monoclinic VTiNb$_2$O$_8$ (#8) was studied in MACE-MPA-0 (machine-learned potential) (remark: without LO-TO splitting), where its ω$_{max}$(Γ) equals 754 cm⁻¹.
Within DFT (PBE), titania (anatase) ([001] axis strained uniaxially by -2.25%) (remark: without LO-TO splitting) is found to have an ω$_{max}$(Γ) of 592 cm⁻¹. Experimentally, unstrained TiO2 (anatase, I41/amd) has a highest zone-centre phonon of 639 cm⁻¹ (powder, Raman).
Within MACE-MPA-0 (machine-learned potential), orthorhombic Hg$_2$CdSe$_3$ (#44) (remark: without LO-TO splitting) is found to have an ω$_{max}$(Γ) of 159 cm⁻¹.
CdI2-type hafnium diselenide (-3% (0001) biaxial strain) was studied in DFT (LDA) (remark: without LO-TO splitting), where its ω$_{max}$(Γ) equals 232 cm⁻¹.
cubic GdN (gadolinium mononitride) (#225) (-1% (110) biaxial strain) was studied in DFT (PBE) (remark: without LO-TO splitting), where its ω$_{max}$(Γ) equals 168 cm⁻¹.
Within LAK, a 2D form of LiBr (lithium bromide) (remark: doubtful; without LO-TO splitting) is found to have an ω$_{max}$(Γ) of 648 cm⁻¹.
tetragonal RuHfPb$_2$O$_6$ (#99) was studied in MACE-MPA-0 (machine-learned potential) (remark: without LO-TO splitting), where its ω$_{max}$(Γ) equals 720 cm⁻¹.
Within SevenNet-l3i5 (machine-learned potential), Al4P2AsSb (Pmm2) (remark: without LO-TO splitting) is found to have an ω$_{max}$(Γ) of 395 cm⁻¹.
MgZnAl4S8 (F-43m) was studied in MACE-MPA-0 (machine-learned potential) (remark: without LO-TO splitting), where its ω$_{max}$(Γ) equals 412 cm⁻¹.
Within DFT (PBEsol), rhombohedral GeSi$_5$N$_8$ (#166) (-1% (0001) biaxial strain) (remark: without LO-TO splitting) is found to have an ω$_{max}$(Γ) of 953 cm⁻¹.
Within rev-vdW-DF2, tetragonal PbCdO$_2$ (#99) (remark: without LO-TO splitting) is found to have an ω$_{max}$(Γ) of 464 cm⁻¹.
Within PET-OMat-S (machine-learned potential), rhombohedral NaLuS$_2$ (sodium lutetium sulfide) (#166) (remark: without LO-TO splitting) is found to have an ω$_{max}$(Γ) of 278 cm⁻¹.
Within GFN1-xTB (tight binding), rhombohedral Al$_4$GaAs$_5$ (#160) (remark: without LO-TO splitting) is found to have an ω$_{max}$(Γ) of 366 cm⁻¹.
trigonal AlGa$_3$As$_4$ (#156) ([0001] axis strained uniaxially by +1.2%) was studied in GFN1-xTB (tight binding) (remark: without LO-TO splitting), where its ω$_{max}$(Γ) equals 320 cm⁻¹.
Within PET-OMat-S (machine-learned potential), cubic Si$_5$C$_3$ (#215) (+3% biaxial strain parallel to (001), zero out-of-plane strain) (remark: without LO-TO splitting) is found to have an ω$_{max}$(Γ) of 645 cm⁻¹.
trigonal Mo$_2$W$_2$Se$_7$Te (#156) was studied in GFN1-xTB (tight binding) (remark: doubtful: it relaxed to a cell whose proportions differ from the given one's by over 8%; without LO-TO splitting), where its ω$_{max}$(Γ) equals 305 cm⁻¹.
Within DFT (r2SCAN), tetragonal Al$_2$GaPAs$_2$ (#119) (+3% (001) biaxial strain) (remark: without LO-TO splitting) is found to have an ω$_{max}$(Γ) of 402 cm⁻¹.
Within MACE-MPA-0 (machine-learned potential), monoclinic ZnCdMg$_2$Te$_4$ (#8) (remark: without LO-TO splitting) is found to have an ω$_{max}$(Γ) of 247 cm⁻¹.
Within PET-OMat-S (machine-learned potential), trigonal Cu$_2$LiH$_6$ (#150) (remark: without LO-TO splitting) is found to have an ω$_{max}$(Γ) of 1428 cm⁻¹.
tetragonal NbTaCs$_2$O$_6$ (#123) was studied in DFT (LDA) (remark: without LO-TO splitting), where its ω$_{max}$(Γ) equals 691 cm⁻¹.
Within DFT (PBE), L12 Cu$_3$Au (#221) (remark: without LO-TO splitting) is found to have an ω$_{max}$(Γ) of 203 cm⁻¹.
tetragonal Au$_2$Na$_2$TeSe (#99) (external pressure of 0.5 GPa) was studied in DFT (r2SCAN) (remark: without LO-TO splitting), where its ω$_{max}$(Γ) equals 173 cm⁻¹.
orthorhombic CoIrRuTa (#47) was studied in PET-OMat-S (machine-learned potential) (remark: without LO-TO splitting), where its ω$_{max}$(Γ) equals 205 cm⁻¹.
WP (I41md) was studied in DFT (PBE) (remark: without LO-TO splitting), where its ω$_{max}$(Γ) equals 443 cm⁻¹.
Within DFT (PBE), cubic MoAg$_3$ (#225) (remark: not the ground state; without LO-TO splitting) is found to have an ω$_{max}$(Γ) of 165 cm⁻¹.
tetragonal Ga$_2$InAs$_3$ (#119) was studied in DFT (PBEsol) (remark: without LO-TO splitting), where its ω$_{max}$(Γ) equals 250 cm⁻¹.
InGa3P4 (R3m) (+1.5% biaxial strain in the (0001) plane) was studied in DFT (PBEsol) (remark: without LO-TO splitting), where its ω$_{max}$(Γ) equals 372 cm⁻¹.
low cristobalite (silicon dioxide) was studied in PET-OMat-S (machine-learned potential) (remark: without LO-TO splitting), where its ω$_{max}$(Γ) equals 1176 cm⁻¹. Experimentally, it has a highest zone-centre phonon of 1196 cm⁻¹ (powder, infrared spectroscopy).
cubic SnS$_2$ (tin(IV) sulfide) (#227) was studied in PBE+D3(BJ) (remark: without LO-TO splitting), where its ω$_{max}$(Γ) equals 314 cm⁻¹. Experiment gives SnS2 (P-3m1) a highest zone-centre phonon of 339 cm⁻¹ (single crystal, room-temperature far-infrared reflectivity).
Within GFN1-xTB (tight binding), tetragonal Ga$_4$P$_2$AsSb (#82) (remark: without LO-TO splitting) is found to have an ω$_{max}$(Γ) of 311 cm⁻¹.
Within DFT (PBE), orthorhombic YRbOTe (#25) (-0.75% (001) biaxial strain) (remark: without LO-TO splitting) is found to have an ω$_{max}$(Γ) of 378 cm⁻¹.
orthorhombic TiNa$_4$P$_2$O$_9$ (#67) was studied in PET-OMAD-S (machine-learned potential) (remark: without LO-TO splitting), where its ω$_{max}$(Γ) equals 1147 cm⁻¹.